Computed values

BiFe$_2$O$_6$Ti (R3, rhombohedral) was studied in SevenNet-l3i5 (machine-learned potential) (remark: not the ground state), where its volume equals 12 Å³/atom.
Within PET-OMat-S (machine-learned potential), cadmium incorporated on the antimony sublattice (site 1 of 2) in Ge$_3$Sb$_2$Se$_6$ (Cm, monoclinic) (1 out of 6) (remark: doubtful: it includes the strain energy of another functional's geometry) is found to have a substitution energy of -0.8 eV.
Within r2SCAN+D3(BJ)-ATM, CuAu-ordered GaAlAs2 (P-4m2) is found to have a bulk modulus of 76 GPa.
Silicon incorporated on the arsenic sublattice (next to 4 In) in As$_2$GaIn$_2$Sb (P3m1, trigonal) (1 out of 8) was studied in LDA, where its density of states within about 0.4 eV of the Fermi level equals 0.136 states/eV per atom.
Within PBEsol, the (11$\bar{2}$0) face of Pb$_2$SeSnTe$_2$ (P$\bar{3}$m1, trigonal) (film thickness 4.4 Å) is found to have an electron affinity of 3.6 eV.
A 2D sheet of LiSbSe$_2$ (P4/nmm, tetragonal) (number of layers: 1) was studied in revPBE+D3(BJ) (remark: doubtful: it includes the strain energy of another functional's geometry), where its energy of formation equals -0.5 eV/atom.
Within PBEsol, the (010) surface of Si2GeN4 (P21/m) (7.5 Å film) is found to have an ionization energy of 6.0 eV.
Within r2SCAN, a (001) film of CdO (about 12 Å thick, with Sr for the outermost Cd) is found to have a calculated band gap of 1.0 eV.
A 2D sheet of Sb$_2$Te$_3$ (R$\bar{3}$m, rhombohedral) (N = 3 layers) was studied in PBE+D3(BJ), where its electron affinity equals 4.3 eV.
A neutral vacancy on the germanium sublattice (site 7 of 11) in CGe$_{11}$Si$_4$ (Pm, monoclinic) (32-atom host supercell) was studied in PBEsol, where its density of states within about 0.4 eV of the Fermi level equals 0.080 states/eV per atom.
Within RPBE, Co$_6$Ge$_6$Zr (P6/mmm, hexagonal) is found to have a calculated band gap of 0.0 eV.
Within r2SCAN, a sheet of 3R-MoTe2 (R3m) (1 layer) is found to have an electron affinity of 3.8 eV. Measurements on MoTe2 (P63/mmc) find an electron affinity of 4.14 eV (film, 5.6 nm, UPS valence edge combined with the Tauc gap).
rocksalt CHf (Fm$\bar{3}$m, cubic) was studied in PBE, where its lattice constant a equals 4.657 Å, its density equals 12.53 g/cm³, its mean distance to the nearest neighbour equals 2.329 Å and its shortest distance between two atoms equals 2.329 Å. In the lab, it shows a = 4.641 Å and a density of 12.67 g/cm³ (rock salt, theoretical density).
NbO$_{10}$V$_3$ (Pm, monoclinic) was studied in r2SCAN, where its mean distance from V to its 5 nearest neighbours equals 1.822 Å.
Within PBE, Li substituting for Pd in GdPd2P2 (I4/mmm) (1 in 10) is found to have a substitution energy of -0.3 eV.
Within PW91, the (010) surface of IrCuGe2 (Pnnm) (9.8 Å film) (remark: doubtful: it includes the strain energy of another functional's geometry) is found to have a surface energy of 1.1 J/m2.